Task: estimate the DFT-r2SCAN result for BaBiCuS3 in Cmcm, No. 63.
Answer: lattice constant a 4.083 Å, lattice constant b 13.49 Å, lattice constant c 10.51 Å, density 5.810 g/cm³, mean distance to the nearest neighbour 2.581 Å and mean distance from Ba to its 6 nearest neighbours 3.207 Å

Task: estimate the DFT-PBEsol result for MnFeAl in P4/nmm, No. 129.
Answer: lattice constant a 2.798 Å, lattice constant c 8.730 Å, density 6.692 g/cm³, mean distance to the nearest neighbour 2.394 Å and shortest distance between two atoms 2.331 Å

Task: estimate the DFT-HSE06 result for a Re-on-Si substitution (Re_{Si}) in wurtz-stannite MgCu2SiS4 (sublattice concentration 1/4).
Answer: lattice constant a 7.610 Å, lattice constant b 6.488 Å, lattice constant c 6.220 Å, mean distance from the doped site to its 4 nearest neighbours 2.254 Å and change in volume per atom 1.159 %

Task: estimate the DFT-r2SCAN result for Mg2ZnO3 in Ama2.
Answer: lattice constant a 5.587 Å, lattice constant b 7.896 Å and lattice constant c 7.855 Å

Q: What does DFT-r2SCAN give for BaMg5Al2 in Immm?
A: The lattice constant a is 4.588 Å, the lattice constant b is 8.340 Å and the lattice constant c is 11.00 Å.

Task: estimate the DFT-PBEsol result for a (11-20) film of BaSr2Cu (about 9 Å thick (on the ordered crystal's own axes)).
Answer: lattice constant a 7.526 Å, lattice constant b 10.96 Å, mean distance to the nearest neighbour 3.307 Å and height between the outermost atoms 6.771 Å

Task: estimate the DFT-r2SCAN result for an Al-on-As substitution (Al_{As}) in LaPtAs in P6_3/mmc, No. 194 (sublattice concentration 1/12).
Answer: lattice constant a 4.388 Å, lattice constant c 16.25 Å, mean distance from the doped site to its 3 nearest neighbours 2.433 Å and change in volume per atom 0.254 %

Q: What does DFT-r2SCAN give for an Au-on-Fe substitution (Au_{Fe}) in FeRh2Se4 in P-1, No. 2 (sublattice concentration 1/4)?
A: The lattice constant a is 3.749 Å, the lattice constant b is 6.487 Å, the lattice constant c is 6.725 Å, the mean distance from the doped site to its 8 nearest neighbours is 2.754 Å and the change in volume per atom is 1.696 %.

Task: estimate the DFT-r2SCAN result for Zn4In4PO9 in R3m, No. 160 (mid pair).
Answer: lattice constant a 7.066 Å, lattice constant c 34.60 Å and shortest distance between the two P atoms 4.361 Å

Q: What does DFT-PBEsol give for a Mo-on-Fe substitution (Mo_{Fe}) (next to 3 Fe, 3 Ga and 6 Mn) in Mn5Fe5Ga2 in C2/m, No. 12 (Mo doping level: 10%) (remark: doubtful)?
A: The lattice constant a is 10.76 Å, the lattice constant b is 3.577 Å, the lattice constant c is 7.899 Å, the mean distance from the doped site to its 12 nearest neighbours is 2.584 Å and the change in volume per atom is 1.834 %.

Q: What does DFT-r2SCAN give for Zr2Cu2Ga3 in P2_1/m, No. 11?
A: The lattice constant a is 4.035 Å, the lattice constant b is 6.500 Å and the lattice constant c is 8.942 Å.

Task: estimate the DFT-r2SCAN result for In7GaP8 in Fmm2, No. 42.
Answer: lattice constant a 8.272 Å, lattice constant b 16.55 Å and lattice constant c 11.69 Å

Q: What does DFT-r2SCAN give for a Pb-on-Ge substitution (Pb_{Ge}) (next to 4 Ge) in Ge3Si in Cmcm, No. 63 (sublattice concentration 1/24)?
A: The lattice constant a is 8.002 Å, the lattice constant b is 11.28 Å, the lattice constant c is 3.992 Å, the mean distance from the doped site to its 4 nearest neighbours is 2.623 Å and the change in volume per atom is 2.068 %.

Task: estimate the DFT-r2SCAN result for Pt3B in P6_322, No. 182.
Answer: lattice constant a 5.045 Å and lattice constant c 4.972 Å

Q: What does DFT-r2SCAN give for an Al-on-Si substitution (Al_{Si}) in CuInSiSe4 in I-4, No. 82 (sublattice concentration 1/5)?
A: The lattice constant a is 5.817 Å, the lattice constant c is 10.45 Å, the mean distance from the doped site to its 4 nearest neighbours is 2.392 Å and the change in volume per atom is 0.237 %.

Q: What does DFT-r2SCAN give for a Pb-on-Ge substitution (Pb_{Ge}) (site 2 of 2) in Y2Ge in P31m, No. 157 (sublattice concentration 1/9)?
A: The lattice constant a is 7.983 Å, the lattice constant c is 4.276 Å, the mean distance from the doped site to its 9 nearest neighbours is 3.238 Å and the change in volume per atom is 1.796 %.

Q: What does DFT-r2SCAN give for TaNb2MoGe8 in Pm, No. 6?
A: The lattice constant a is 6.465 Å, the lattice constant b is 3.477 Å and the lattice constant c is 8.878 Å.

Task: estimate the DFT-r2SCAN result for a Ge-on-Si substitution (Ge_{Si}) in Zn2SiO4 in I-42d, No. 122 (sublattice concentration 1/4).
Answer: lattice constant a 7.048 Å, lattice constant c 6.512 Å, mean distance from the doped site to its 4 nearest neighbours 1.760 Å and change in volume per atom 1.653 %

Q: What does DFT-r2SCAN give for an Ag-on-Au substitution (Ag_{Au}) (5-fold site) in La2PdAu3Ge4 in P4mm, No. 99 (sublattice concentration 1/12)?
A: The lattice constant a is 4.466 Å, the lattice constant c is 10.34 Å, the mean distance from the doped site to its 5 nearest neighbours is 2.602 Å and the change in volume per atom is 0.043 %.

Task: estimate the DFT-r2SCAN result for an Ag-on-Au substitution (Ag_{Au}) in HfZr2PtAu2Al3 in Amm2, No. 38 (Ag doping level: 25%).
Answer: lattice constant a 4.111 Å, lattice constant b 11.67 Å, lattice constant c 6.800 Å, mean distance from the doped site to its 9 nearest neighbours 2.810 Å and change in volume per atom 0.119 %

Q: What does DFT-r2SCAN give for a P-on-Mg substitution (P_{Mg}) in rock salt MgSe in Fm-3m, No. 225 (sublattice concentration 1/16)?
A: The lattice constant a is 5.488 Å, the mean distance from the doped site to its 6 nearest neighbours is 2.774 Å and the change in volume per atom is 1.360 %.

Task: estimate the r2SCAN+rVV10 result for a Se-on-Te substitution (Se_{Te}) (site 4 of 6) in Ge3Bi2Te6 in Cm, No. 8 (sublattice concentration 1/18).
Answer: lattice constant a 7.321 Å, lattice constant b 4.228 Å, lattice constant c 21.66 Å, mean distance from the doped site to its 6 nearest neighbours 3.137 Å and change in volume per atom -0.812 %

Task: estimate the DFT-r2SCAN result for CaFe4Sb12 in Im-3, No. 204.
Answer: lattice constant a 9.161 Å
In experiments on it, a = 9.159 Å (polycrystal, powder X-ray diffraction).

Q: What does DFT-r2SCAN give for BaSrRhGe in R3m?
A: The lattice constant a is 4.347 Å and the lattice constant c is 25.84 Å.